Volume, by material and method

Ni3Pb2S2 (R-3m): calculated: r²SCAN 17.79 Å³/atom; GGA-PBE 18.39 Å³/atom; LDA 16.53 Å³/atom | lab: 17.51 Å³/atom (diffraction)
Cs2SnAs2Se9 (P21): calculated: r2SCAN+rVV10 30.99 Å³/atom | lab: 31.02 Å³/atom (296 K, diffraction)
MnSO3 (P21/c): calculated: r2SCAN+U 13.54 Å³/atom | lab: 13.38 Å³/atom (diffraction)
Ir2Ga9 (Pc): calculated: r²SCAN 16.39 Å³/atom | lab: 16.48 Å³/atom (diffraction)
C12H20N2NiO12 (P-1): calculated: r2SCAN+U+rVV10 8.34 Å³/atom | lab: 8.73 Å³/atom (100 K, diffraction)
C10H8Br2N2Zn (P-1): calculated: r2SCAN+rVV10 12.04 Å³/atom | lab: 12.79 Å³/atom (172 K, diffraction)
alpha-CeIr2Si2: calculated: GGA-PBE 17.04 Å³/atom; GGA-PBEsol 16.51 Å³/atom; r²SCAN 17 Å³/atom | lab: 17.00 Å³/atom (diffraction)
Cs3Cu2Cl5 (Pnma): calculated: r2SCAN+rVV10 30.61 Å³/atom; r²SCAN 32.07 Å³/atom | lab: 31.67 Å³/atom (diffraction)